{"formula": "In5GaN6", "sg": "P3m1, trigonal", "xc": "MACE-MPA-0+D3(BJ) (machine-learned potential)", "elastic modulus C44 [GPa]": 49.47, "ν (Hill average)": 0.311, "hardness (Vickers, empirical estimate) [GPa]": 8.187, "longitudinal wave velocity of the polycrystalline aggregate [km/s]": 5.441, "polycrystalline transverse sound velocity [km/s]": 2.851, "θD^el [K]": 384.1}
{"formula": "Sc2InGaO6", "sg": "P-3m1, trigonal", "case": "+3% uniaxial strain along [11-20]", "xc": "DFT-PBE", "harmonic average of the effective mass of holes over crystal directions [m0]": 0.683, "strain-induced change in total energy [meV/atom]": 1.867, "uniaxial stress σ (positive in tension) [GPa]": 1.596}
{"formula": "LaLuAl2O6", "sg": "P-3m1, trigonal", "case": "+1.5% biaxial strain in the (11-20) plane", "xc": "HSE06@PBE", "calculated smallest direct gap [eV]": 5.428}
{"formula": "GeSi5N8", "sg": "Pm, monoclinic", "case": "+2.4% biaxial strain in the (010) plane, other dimensions held", "xc": "RPBE", "calculated electronic band gap [eV]": 3.80}
{"formula": "Z-phase NbCrN", "xc": "rev-vdW-DF2", "electronic density of states near the Fermi level (within about 0.2 eV) [states/eV per atom]": 0.398}
{"formula": "CdSnO3", "sg": "R32, rhombohedral", "xc": "MACE-MPA-0 (machine-learned potential)", "remark": "without LO-TO splitting", "ω_max(Γ) [1/cm]": 600}
{"formula": "rutile FeF2", "sg": "P42/mnm, tetragonal", "xc": "PET-OMat-S (machine-learned potential)", "mean atomic volume [Å³ per atom]": 12.8, "observed": "volume 12.16 Å³/atom (diffraction)"}
{"formula": "Bi2Sb2STe5", "sg": "C2/m, monoclinic", "xc": "PBE+D3(BJ)", "remark": "without LO-TO splitting", "ω_max(Γ) [1/cm]": 171}
{"formula": "Sm3Ni8B6", "sg": "Fmmm, orthorhombic", "xc": "DFT-PBE", "E_f [eV per atom]": -0.39}
{"formula": "Li2WO4", "sg": "Fd-3m, cubic", "case": "-1.2% biaxial strain in the (001) plane", "xc": "optB88-vdW", "mean atomic volume [Å³ per atom]": 10.9, "observed": "unstrained Li2WO4 (C2/c): volume 10.36 Å³/atom (diffraction)"}
{"formula": "rhombohedral MoS2", "case": "-2% biaxial strain in the (0001) plane", "xc": "PET-MAD-S 1.6+D3(BJ) (machine-learned potential)", "mean atomic volume [Å³ per atom]": 17.2, "observed": "unstrained MoS2 (R3m): volume 17.68 Å³/atom (diffraction)"}
{"formula": "CdInAlO4", "sg": "R3m", "xc": "SevenNet-0+D3(BJ) (machine-learned potential)", "frequency of the lowest Γ-point optical mode (negative values denote imaginary frequencies) [1/cm]": 65.00}
{"formula": "SnCd2F6", "sg": "Cmmm, orthorhombic", "xc": "DFT-PBEsol", "effective mass of electrons [m0]": 0.61}
{"formula": "Mg3FeSi2O8", "sg": "Pmc21", "case": "+0.75% uniaxial strain along [010]", "xc": "DFT-r2SCAN", "effective mass of electrons [m0]": 2.82}
{"formula": "Li2CdSiO4", "sg": "C2/m, monoclinic", "case": "-2.4% biaxial strain in the (001) plane", "xc": "DFT-PBE", "mean atomic volume [Å³ per atom]": 9.7, "observed": "unstrained Li2CdSiO4 (Pnma): volume 11.11 Å³/atom (diffraction)"}
{"formula": "Ce2InO2", "sg": "I4/mmm, tetragonal", "xc": "DFT-PBEsol", "remark": "doubtful", "electronic density of states near the Fermi level (within about 0.2 eV) [states/eV per atom]": 1.492}
{"formula": "Zr2Pd5Zn5", "sg": "Cm, monoclinic", "xc": "PET-OMat-S (machine-learned potential)", "frequency of the lowest Γ-point optical mode (negative values denote imaginary frequencies) [1/cm]": -58.29}
{"formula": "Pb2ZrHfO6", "sg": "P4/mmm, tetragonal", "xc": "DFT-PBE", "remark": "doubtful", "effective mass of electrons [m0]": 0.26}
{"formula": "La2Ag4MgCd", "sg": "P4/mmm", "xc": "DFT-PBE", "electronic density of states near the Fermi level (within about 0.2 eV) [states/eV per atom]": 0.969}
{"formula": "defect chalcopyrite ZnGa2Se4", "case": "-2% biaxial strain in the (001) plane", "xc": "DFT-PBEsol", "ε⊥ (normal to the (001) plane) [%]": 1.924}
{"formula": "ZnHgSeTe", "sg": "P3m1, trigonal", "case": "on the lattice of CdHgSeTe", "xc": "DFT-PBE", "remark": "without LO-TO splitting", "ω_max(Γ) [1/cm]": 160}
{"formula": "Ag2S", "sg": "Cmcm, orthorhombic", "xc": "PET-OMat-S (machine-learned potential)", "remark": "doubtful: it relaxed to a cell whose proportions differ from the given one's by over 8%", "mean atomic volume [Å³ per atom]": 22.8, "observed": "Ag2S (P21/c): volume 18.90 Å³/atom (diffraction)"}
{"formula": "CdAs2", "sg": "I4122, tetragonal", "xc": "MS2", "mean atomic volume [Å³ per atom]": 24.9}
{"formula": "NbVN2", "sg": "Imm2, orthorhombic", "xc": "DFT-PBEsol", "mean atomic volume [Å³ per atom]": 9.6}